Relaxed structures from a DFT study of W on Pb's site in PbTiO3 (P4mm)

They can include metastable forms and reference structures, such as a clean host or a free molecule. Learned potentials proposed many of the starting structures, and made any amorphous part.

A periodic cell (O36Pb11Ti12W, charge +2, atomic moments summing to 1.9 μB), relaxed in r2SCAN with forces of up to 0.15 eV/Å left:
60
Lattice="7.6846 -3.8423 4.4826 3.8423 7.6846 -4.4826 -3.8423 7.6846 4.4826" pbc="T T T"
W 3.691 7.545 -3.983
O 3.812 5.862 -2.818
Ti 5.817 5.763 -2.269
O 1.953 1.951 -0.624
O 1.974 9.616 -0.553
O 1.866 5.724 -0.523
O 5.731 5.825 -0.51
Pb 3.819 3.848 0.124
Pb 7.667 3.835 0.107
Pb -0.032 3.886 0.135
Pb -0.005 7.717 0.078
Pb 7.664 7.74 0.106
Pb -0.009 11.536 0.091
Pb 3.854 11.519 0.13
Pb 3.857 7.728 0.156
O 1.695 -0.034 1.54
O -0.05 1.717 1.526
O 7.733 5.72 1.645
O 3.801 1.83 1.719
O 7.707 1.967 1.665
O 1.822 3.823 1.722
O 5.737 3.83 1.681
O 9.687 3.826 1.657
O 3.828 5.762 1.73
O 1.938 7.727 1.723
O 5.818 7.762 1.749
O 0.012 9.624 1.662
O 1.863 11.592 1.709
O 5.842 -0.038 1.777
O -0.063 5.836 1.825
O 3.887 9.7 1.784
Ti 1.886 1.912 2.071
Ti 5.77 1.886 2.131
Ti 1.864 5.81 2.144
Ti 5.762 5.783 2.084
Ti 5.855 9.718 2.133
Ti 9.548 1.879 2.205
Ti 9.59 5.834 2.175
Ti 1.918 9.621 2.164
O 6.339 -2.496 3.805
O 1.815 1.849 3.822
O 5.818 5.784 3.836
O -2.508 6.35 3.82
O 5.798 1.933 3.882
O 1.938 5.837 3.905
O 1.866 9.592 3.925
O 6.219 10.069 3.872
Pb 3.9 3.91 4.359
Pb 3.779 7.649 4.542
Pb -0.009 7.681 4.595
O 1.947 3.858 5.949
O 3.838 1.964 5.955
O 5.751 3.901 6.01
O 3.892 5.779 5.992
O 5.792 7.723 6.14
O 5.775 0.026 6.285
O 0.007 5.808 6.315
Ti 5.653 2.113 6.625
Ti 2.092 5.666 6.616
Ti 5.795 5.794 6.598

A periodic cell (O69Pb22Ti23W, charge +2, atomic moments summing to 1.9 μB), relaxed in r2SCAN:
115
Lattice="-11.5269 3.8423 0 0 -11.5269 4.4826 -3.8423 7.6846 8.9651" pbc="T T T"
W -0.148 -0.148 0.517
O -9.826 3.819 1.527
O -3.826 -1.857 1.713
O -5.803 0.026 1.677
O -1.823 -0.022 1.676
O -9.645 0.054 1.677
O -3.795 1.876 1.692
O -11.553 2.013 1.673
O -7.728 2.015 1.671
Ti -9.61 -1.917 2.11
Ti -5.774 -1.913 2.14
Ti -5.772 1.947 2.111
Ti -1.978 -1.977 2.221
Ti -9.575 1.923 2.164
Ti -1.926 1.953 2.166
O -9.59 -5.757 3.809
O -9.63 5.721 3.846
O -5.755 -5.812 3.904
O -1.893 -5.75 3.931
O -9.605 -1.948 3.866
O -5.791 -1.916 3.895
O -9.576 1.976 3.911
O -5.782 1.975 3.865
O -1.882 1.967 3.919
O -1.943 -1.937 3.97
Pb -7.75 -7.653 4.497
Pb -11.473 -3.881 4.511
Pb -3.875 -7.638 4.58
Pb -7.689 -3.833 4.555
Pb -3.836 -3.837 4.611
Pb -11.5 0.008 4.61
Pb -7.668 0.033 4.606
Pb -3.85 0.031 4.637
Pb -11.495 3.907 4.642
Pb -3.838 3.854 4.596
Pb -7.64 3.901 4.67
O -11.547 -5.983 6.014
O -5.721 -7.698 6.096
O -1.828 -7.739 6.128
O -7.73 -5.875 6.136
O -9.668 -3.888 6.146
O -7.704 -1.958 6.143
O -11.495 -1.91 6.132
O -3.822 -5.805 6.151
O -5.785 -3.874 6.168
O -1.911 -3.842 6.181
O -3.855 -1.926 6.187
O -9.575 0.012 6.202
O -5.787 0.015 6.181
O -11.493 1.94 6.196
O -3.853 1.924 6.202
O -7.66 1.967 6.196
O -13.452 3.874 6.186
O -9.587 3.886 6.238
O -11.527 5.795 6.236
O -5.714 3.911 6.317
O -7.633 5.83 6.324
O -13.497 7.756 6.3
Ti -9.616 -5.768 6.577
Ti -5.777 -5.787 6.586
Ti -1.879 -5.769 6.573
Ti -9.602 -1.915 6.624
Ti -5.78 -1.918 6.604
Ti -1.894 -1.887 6.599
Ti -5.658 5.865 6.645
Ti -9.576 1.938 6.654
Ti -5.76 1.952 6.68
Ti -13.452 5.821 6.664
Ti -9.585 5.792 6.698
O -5.802 -5.822 8.334
O -13.398 -1.952 8.328
O -14 10.142 8.333
O -9.591 -1.94 8.384
O -5.803 -1.911 8.358
O -5.772 1.91 8.44
O -13.41 1.965 8.357
O -9.541 1.955 8.416
O -13.459 5.782 8.425
O -5.293 6.229 8.388
O -9.637 5.83 8.461
Pb -3.799 -3.814 8.877
Pb -3.841 0.001 9.034
Pb -11.527 3.835 9.045
Pb -7.702 -3.831 9.091
Pb -11.482 -0.028 9.064
Pb -7.72 3.757 9.105
Pb -3.854 3.821 9.072
Pb -11.485 7.648 9.071
Pb -7.696 7.693 9.065
Pb -11.565 -3.767 9.181
Pb -7.623 -0.087 9.163
O -3.843 -5.712 10.465
O -5.712 -3.856 10.455
O -3.81 -1.925 10.492
O -13.437 0.029 10.481
O -11.494 1.914 10.631
O -3.842 1.932 10.646
O -13.441 3.856 10.62
O -11.531 5.797 10.636
O -9.621 -3.83 10.698
O -9.556 -0.02 10.694
O -7.655 1.936 10.671
O -9.577 3.852 10.666
O -5.734 3.864 10.678
O -7.622 -1.99 10.785
O -11.556 -1.873 10.81
O -5.724 -0.053 10.809
Ti -13.429 1.933 11.027
Ti -5.614 -2.055 11.125
Ti -13.555 -1.768 11.127
Ti -9.595 1.902 11.107
Ti -5.738 1.872 11.143
Ti -9.581 -1.929 11.184
O -5.229 -2.492 12.816
O -9.572 -1.94 12.939

A periodic cell (O36Pb11Ti12W, charge +3, atomic moments summing to 0.9 μB), relaxed in r2SCAN with forces of up to 0.15 eV/Å left:
60
Lattice="7.6846 -3.8423 4.4826 3.8423 7.6846 -4.4826 -3.8423 7.6846 4.4826" pbc="T T T"
W 3.753 7.606 -4.022
O 3.794 5.918 -2.904
Ti 5.823 5.758 -2.284
O 1.812 1.801 -0.611
O 1.977 9.6 -0.571
O 1.881 5.752 -0.533
O 5.701 5.822 -0.53
Pb 7.663 3.826 0.091
Pb -0.036 3.937 0.134
Pb 3.837 3.874 0.134
Pb 0.003 7.723 0.075
Pb 7.655 7.735 0.1
Pb -0.032 11.515 0.095
Pb 3.847 11.501 0.13
Pb 3.854 7.734 0.158
O 1.684 -0.024 1.516
O -0.035 1.704 1.497
O 9.75 3.81 1.573
O 3.798 1.82 1.73
O 7.714 1.989 1.674
O 1.813 3.828 1.731
O 5.729 3.83 1.676
O 7.744 5.694 1.653
O 3.825 5.755 1.737
O 1.938 7.729 1.739
O -0.002 9.608 1.701
O 1.834 11.598 1.716
O 5.852 -0.046 1.787
O -0.073 5.838 1.838
O 5.831 7.758 1.76
O 3.882 9.716 1.798
Ti 1.907 1.938 2.076
Ti 5.773 1.887 2.133
Ti 5.764 5.784 2.099
Ti 5.856 9.721 2.134
Ti 9.55 1.879 2.191
Ti 1.861 5.824 2.166
Ti 9.591 5.844 2.161
Ti 1.911 9.62 2.184
O 6.425 -2.572 3.819
O 1.813 1.853 3.828
O 5.817 5.779 3.849
O -2.581 6.433 3.837
O 5.808 1.932 3.885
O 1.939 5.854 3.924
O 1.872 9.586 3.944
O 6.238 10.085 3.858
Pb 3.895 3.9 4.334
Pb 3.781 7.655 4.532
Pb 0.034 7.683 4.6
O 3.846 1.956 5.947
O 1.944 3.869 5.941
O 5.739 3.886 5.994
O 3.885 5.778 5.978
O 5.806 7.714 6.19
O 5.783 0.032 6.303
O 0.013 5.808 6.345
Ti 5.631 2.13 6.635
Ti 2.114 5.644 6.624
Ti 5.773 5.763 6.616

A periodic cell (O69Pb22Ti23W, charge +3, atomic moments summing to 0.9 μB), relaxed in r2SCAN with forces of up to 0.25 eV/Å left:
115
Lattice="-11.5269 3.8423 0 0 -11.5269 4.4826 -3.8423 7.6846 8.9651" pbc="T T T"
W -11.531 3.837 0.363
O -1.717 0.004 1.526
O -11.524 2.124 1.53
O -9.803 3.848 1.501
O -3.807 -1.819 1.709
O -5.824 0.016 1.674
O -9.681 0.054 1.7
O -3.789 1.837 1.685
O -7.736 2.017 1.654
Ti -5.77 -1.908 2.134
Ti -1.932 -1.928 2.15
Ti -9.588 1.921 2.138
Ti -5.772 1.937 2.094
Ti -1.923 1.939 2.127
Ti -9.627 -1.945 2.156
O -10.161 -6.327 3.806
O -5.79 1.983 3.849
O -5.708 -5.805 3.938
O -1.888 -5.737 3.924
O -9.612 -1.906 3.909
O -5.809 -1.928 3.893
O -1.877 -1.88 3.899
O -1.874 1.936 3.878
O -9.603 1.995 3.885
O -9.61 5.744 3.874
Pb -7.706 -7.696 4.506
Pb -11.501 -3.829 4.519
Pb -3.869 -7.623 4.556
Pb -7.626 -3.752 4.561
Pb -3.812 -3.822 4.597
Pb -11.5 0.029 4.609
Pb -3.835 0.033 4.639
Pb -7.668 0.062 4.604
Pb -3.857 3.82 4.577
Pb -11.501 3.892 4.635
Pb -7.649 3.897 4.678
O -11.513 -5.961 5.992
O -5.711 -7.706 6.081
O -1.831 -7.744 6.107
O -7.73 -5.866 6.107
O -3.816 -5.794 6.14
O -9.656 -3.891 6.13
O -5.787 -3.859 6.143
O -7.7 -1.957 6.123
O -11.497 -1.914 6.129
O -1.906 -3.832 6.19
O -3.846 -1.917 6.191
O -9.578 0.024 6.223
O -5.789 0.025 6.183
O -3.849 1.924 6.207
O -11.495 1.951 6.215
O -7.667 1.974 6.213
O -13.453 3.869 6.191
O -11.534 5.797 6.25
O -9.585 3.886 6.253
O -5.711 3.913 6.316
O -13.493 7.748 6.328
O -7.631 5.838 6.353
Ti -5.773 -5.782 6.554
Ti -1.878 -5.77 6.577
Ti -9.583 -5.741 6.609
Ti -9.603 -1.901 6.617
Ti -5.771 -1.895 6.607
Ti -13.414 1.953 6.63
Ti -5.653 5.884 6.62
Ti -9.585 1.947 6.685
Ti -5.76 1.963 6.694
Ti -13.447 5.791 6.691
Ti -9.588 5.781 6.717
O -5.796 -5.82 8.302
O -13.395 -1.971 8.327
O -5.206 6.318 8.314
O -14.018 10.174 8.3
O -9.587 -1.936 8.377
O -5.819 -1.896 8.358
O -13.409 1.974 8.387
O -5.773 1.914 8.453
O -9.562 1.959 8.453
O -13.457 5.728 8.453
O -9.654 5.821 8.48
Pb -3.846 -3.863 8.81
Pb -3.834 0.013 9.041
Pb -7.683 7.686 9.032
Pb -7.728 -3.831 9.082
Pb -11.479 -0.038 9.082
Pb -11.572 3.789 9.147
Pb -7.731 3.751 9.114
Pb -3.85 3.838 9.06
Pb -11.497 7.615 9.079
Pb -11.561 -3.798 9.176
Pb -7.642 -0.065 9.165
O -3.839 -5.727 10.416
O -5.716 -3.85 10.412
O -3.848 -1.954 10.418
O -13.474 -0.007 10.41
O -9.629 -3.831 10.703
O -9.546 -0.016 10.718
O -3.844 1.927 10.653
O -7.655 1.954 10.684
O -9.588 3.847 10.694
O -5.69 3.904 10.656
O -11.555 5.778 10.669
O -7.626 -1.993 10.798
O -11.566 -1.859 10.797
O -5.724 -0.056 10.82
O -11.559 1.867 10.802
O -13.491 3.785 10.79
Ti -5.648 -2.052 11.09
Ti -13.572 -1.812 11.091
Ti -13.566 1.799 11.07
Ti -9.62 1.901 11.143
Ti -5.738 1.88 11.133
Ti -9.601 -1.936 11.186
O -5.191 -2.497 12.783
O -9.599 -1.952 12.941
